Crystal	Space group	Case	Theory	Average volume per atom [Å^3/atom]	lab value
β-Li3TaO4	-	-2% uniaxial strain along [100]	MACE-MPA-0 (machine-learned potential)	10	unstrained Li3TaO4 (C2/c): volume = 9.43 Å³/atom (293 K, diffraction)
TaVP2O10	P4mm, tetragonal	at 6 GPa	PBEsol	11	-
Rb2PdS2 (rubidium palladium sulfide)	Cmc21, orthorhombic	-	PBEsol	26	-
Y2RePt3Si4 (yttrium rhenium platinum silicide)	P-4m2, tetragonal	-	LDA	16	-
NaLiGeTeO6	R3, rhombohedral	-	HSE06	12	-
Ta-Co-Mo compound Ta5Co4Mo	P4/mmm, tetragonal	-	EAM (force field)	15	-
Sr-Cu-Al compound Sr2Cu2Al	R-3m, rhombohedral	+1.2% biaxial strain in the (0001) plane	PBEsol	29	-
Cd4Hg2SeTe5	Cm, monoclinic	-	PET-OMat-S (machine-learned potential)	35	-